DFT results

HSE06@PBE run on In₂GaSe₃ (indium gallium selenide) in C2/m, (001)-plane biaxial strain: -3% finished: calculated lowest direct band-gap energy E_dir = 2.082 eV
HSE06@PBE run on SrCaH₄ (strontium calcium hydride) in Pmn2₁, in the BaCaH₄ lattice finished: calculated lowest direct band-gap energy E_dir = 4.833 eV
DFT (PBE) run on delafossite CuAlO2 in R-3m finished: calculated lowest direct band-gap energy E_dir = 2.617 eV
AM05 run on BiGaO2Te in I4mm, on the lattice of BiInO2Te finished: density of electronic states g(E) within roughly 0.2 eV on either side of the Fermi level = 0.245 states/eV per atom
DFT (PBEsol) run on In₃Cu₅O₄ (indium copper oxide) in C2/m finished: density of electronic states g(E) within roughly 0.4 eV on either side of the Fermi level = 0.101 states/eV per atom
DFT (LDA) run on 2H-molybdenum ditelluride in P6₃/mmc, (0001)-plane biaxial strain: +1% finished: strain energy E_s = 2.503 meV per atom, half-trace of the in-plane stress tensor (compression negative) = 1.599 GPa
MACE-MPA-0 (machine-learned potential) run on Ta₂TiVC₄ (tantalum titanium vanadium carbide) in P2/m, under biaxial strain of +3% in the (001) plane, other dimensions fixed finished: strain energy E_s = 40.67 meV per atom, half-trace of the in-plane stress tensor (compression negative) = 19.42 GPa
DFT (PBE) run on EuSrSeTe in R3m, -1.5% uniaxial strain along [0001] finished: avg. Fermi velocity v_F = 1.257 10⁵ m/s, highest spin magnetic moment among all atomic sites = 6.613 Bohr magnetons, strain energy E_s = 1.206 meV per atom, uniaxial stress (tension positive) = -0.705 GPa
GFN1-xTB (tight binding) run on AlB3N4 in P3m1, -2% biaxial strain in the (11-20) plane (remark: doubtful) finished: CBM effective mass = 2.03 m_0
DFT (PBE) run on MoSeTe in P-6m2 (remark: doubtful) finished: CBM effective mass = 0.73 m_0
DFT (r2SCAN) run on SnGe2Si3N8 in Pm, at 5 GPa (remark: without LO-TO splitting) finished: ω_max(Γ) = 1040 1/cm
PET-MAD-S 1.6 (machine-learned potential) run on WMoP₃Bi in Cm finished: volume = 17 Å³/atom
rev-vdW-DF2 run on HfZr2VO8 in P3m1 finished: density = 5.558 g/cc, mean nearest-neighbour distance = 2.075 Å, unit-cell edge length a = 3.196 Å, lattice constant c = 18.23 Å, avg. NN distance at the O site (3 neighbors) = 2.075 Å
DFT (PBE) run on pyrochlore lutetium stannate (remark: doubtful: it includes the strain energy of another functional's geometry) finished: formation energy from the elements = -2.5 eV atom⁻¹
DFT (PBEsol) run on LaSc₂FeO₆ (lanthanum scandium iron oxide) in R3 finished: formation energy from the elements = -2.9 eV atom⁻¹
r2SCAN+rVV10 run on SnTiS₂Se₂ in P3m1, (0001)-plane biaxial strain: +1% (remark: without LO-TO splitting) finished: ω_max(Γ) = 340 1/cm
PET-OMat-S (machine-learned potential) run on AlB₃As₄ in P-6m2 (remark: doubtful: it includes the strain energy of another functional's geometry) finished: formation energy from the elements = 0.7 eV atom⁻¹
DFT (PBE) run on Pt₂GeSi in P2₁/m finished: density of electronic states g(E) within roughly 0.2 eV on either side of the Fermi level = 0.247 states/eV per atom
DFT (PBE) run on BaTiTe₂H₂ in Pmm2 finished: lowest optical phonon frequency at Γ (imaginary shown as negative) = 48.45 1/cm
DFT (PBEsol) run on Ge3SiO8 in C2/m, +2.25% uniaxial strain along [100], other dimensions held finished: mean nearest-neighbour distance = 1.836 Å, minimum first-shell distance around O = 1.791 Å, largest O–ligand distance in the first coordination shell = 1.953 Å
DFT (LDA) run on Be₂BiCl (beryllium bismuth chloride) in P3m1 finished: density of electronic states g(E) within roughly 0.2 eV on either side of the Fermi level = 0.129 states/eV per atom
DFT (PBE) run on SnPt₂Se₆ (tin platinum selenide), two-dimensional crystal, ε_biax = +0.5% in plane finished: IP = 5.6 eV
PET-OMAD-S (machine-learned potential) run on CaZn₂Ge₂ (calcium zinc germanide) in P4/nmm finished: formation energy from the elements = -0.4 eV atom⁻¹
PET-MAD-S 1.6 (machine-learned potential) run on Sc2GaN3 in P-3m1, +2.4% biaxial strain in the (0001) plane finished: strain energy E_s = 18.90 meV per atom, half-trace of the in-plane stress tensor (compression negative) = 11.37 GPa
HSE06@PBE run on cubic perovskite lanthanum aluminate, (110)-plane biaxial strain: +3% finished: calculated electronic band gap = 4.8 eV; vs observed: unstrained LaAlO3 (R-3c): band gap 5.6 eV (single crystal, optical measurement)
DFT (PBE) run on Mn-Fe compound MnFe₇ in P2/m, (001)-plane biaxial strain: +3% finished: calculated electronic band gap = 0.0 eV
DFT (LDA) run on InTiO3 in Pm-3m finished: density of electronic states g(E) within roughly 0.2 eV on either side of the Fermi level = 0.273 states/eV per atom
PET-OMat-S (machine-learned potential) run on NbGaBi in Cc finished: compression modulus = 87 GPa
DFT (PBEsol) run on WReSe₂Te₂ in P3m1 (remark: doubtful: it includes the strain energy of another functional's geometry) finished: formation energy from the elements = -0.1 eV atom⁻¹
DFT (PBE) run on Pb5STe4 in I4/mmm finished: CBM effective mass = 0.19 m_0
PBE0@PBE run on SnSi3O8 in P1, on the lattice of Si3GeO8 finished: calculated electronic band gap = 6.4 eV
PET-OMat-S (machine-learned potential) run on yttrium niobate in I4₁md (remark: without LO-TO splitting) finished: ω_max(Γ) = 774 1/cm; vs observed: YNbO4 (M fergusonite (monoclinic), C2/c): highest zone-centre phonon 832 cm⁻¹ (Raman-active modes only, Raman spectroscopy)